We ran HISS on Cd2HgZnTe4 (space group P3m1, No. 156) and found that its calculated bandgap energy is 1.3 eV.
We ran rVV10 on SrH2S2 (space group P-3m1, No. 164) and found that its atomic volume is 22 A^3/atom.
When weberite-type La3TaO7 (+1% uniaxial strain along [100]) is calculated with DFT (r2SCAN), the lowest q = 0 optical phonon frequency ν_opt (minus sign if imaginary) is -30.91 1/cm, the orientationally averaged electronic relative permittivity ε_r,∞ is 4.482 and the mean long-wavelength refractive index is 2.117.
When ZrZnCuIn (space group F-43m) is calculated with DFT (r2SCAN), the density of states N(E) averaged over approximately E_F ± 0.2 eV is 0.344 states/eV per atom, the mean Fermi speed is 5.041 10⁵ m/s, the Drude plasma energy ħω_p averaged over directions is 4.144 eV and the ⟨ρλ⟩ (orientational average) is 17.78 10⁻¹⁶ Ω m².
We ran hybrid DFT (HSE06) on Au2HgSiTe4 (space group I-42m, No. 121) and found that its atomic volume is 31 A^3/atom.
We ran Stillinger-Weber (force field) on Cd2Zn2S3Se (space group Cmm2, No. 35) and found that its atomic volume is 23 A^3/atom.
When ordered In0.25Al0.75Sb (space group Pmm2, No. 25) (-0.8% uniaxial strain along [100]) is calculated with DFT (PBEsol) (remark: doubtful), the ε_s is 15.
We ran HISS on CrB-type scandium monosilicide (remark: without LO-TO splitting) and found that its top zone-centre optical mode is 412 1/cm.
When spinel cadmium indate (+2% biaxial strain in the (110) plane, other dimensions held) is calculated with DFT (PBEsol) (remark: without LO-TO splitting), the top zone-centre optical mode is 547 1/cm.
Experimentally, unstrained BaSi2 (orthorhombic BaSi2 type, Pnma) has a band gap of 1.3 eV (300 K, indirect). When orthorhombic BaSi2 (space group Pnma) (+0.5% uniaxial strain along [001]) is calculated with hybrid DFT (HSE06), the calculated bandgap energy is 1.4 eV.
We ran GW (G0W0@r2SCAN) on Sc2InN3 (space group P-3m1, No. 164) (+0.5% uniaxial strain along [0001]) and found that its calculated E_g^dir is 3.281 eV.
When ordered Mg0.4Cd0.6S (space group Imm2, No. 44) (-1% biaxial strain in the (100) plane) is calculated with DFT (LDA), the strain energy per atom is 1.263 meV per atom and the mean in-plane normal stress in the tension-positive convention is -0.870 GPa.
We ran DFT (r2SCAN) on LaGa2 (space group Fd-3m, No. 227) and found that its room-temperature resistivity is 71 μΩ-cm.
We ran DFT (PBEsol) on Lu2BiSbO6 (space group R3, No. 146) and found that its atomic volume is 15 A^3/atom.
When Zr2C (dizirconium carbide) (space group P-31m, No. 162) is calculated with hybrid DFT (HSE06), the atomic volume is 17 A^3/atom.
When TeSe2 (space group C2, No. 5) is calculated with TASK, the calculated bandgap energy is 1.4 eV.
When Nb2MoAl (space group P4_2/mmc, No. 131) (on the lattice of V2MoAl) is calculated with SCAN+rVV10, the density of states N(E) averaged over approximately E_F ± 0.2 eV is 0.912 states/eV per atom.
We ran DFT (r2SCAN) on Bi2O2Te (space group I4/mmm) (-0.8% biaxial strain in the (110) plane) and found that its ε_zz (z normal to the (110) plane) is 0.485 %.
When Mo2C (dimolybdenum carbide) (space group R-3m, No. 166) is calculated with DFT (PBEsol), the density of states N(E) averaged over approximately E_F ± 0.2 eV is 0.542 states/eV per atom, the mean Fermi speed is 5.485 10⁵ m/s, the Drude plasma energy ħω_p averaged over directions is 6.178 eV, the unscreened plasma energy in the basal plane is 6.550 eV, the ħω_p,c is 5.359 eV and the ⟨ρλ⟩ (orientational average) is 7.869 10⁻¹⁶ Ω m².
When BaPbW2O6 (space group Fm-3m, No. 225) is calculated with hybrid DFT (HSE06), the aggregate shear-wave velocity V_S is 2.448 km s⁻¹ and the Debye temperature from elastic constants is 350.7 K.
When AgHgBiF6 (space group P3, No. 143) is calculated with DFT (r2SCAN), the atomic volume is 14 A^3/atom.
We ran LAK on ordered Si0.5Ge0.5 (space group P-3m1, No. 164) and found that its ΔE_f is 0.0 eV atom⁻¹.
In experiments on Sn (Fd-3m) at ambient pressure, the volume is 34.19 Å³/atom (diffraction). When α-tin (at 0.5 GPa) is calculated with GFN1-xTB (tight binding), the atomic volume is 34 A^3/atom.
When RbKCaSnO4 (space group P2/m, No. 10) (+1.5% biaxial strain in the (001) plane) is calculated with DFT (r2SCAN), the ε_s is 11.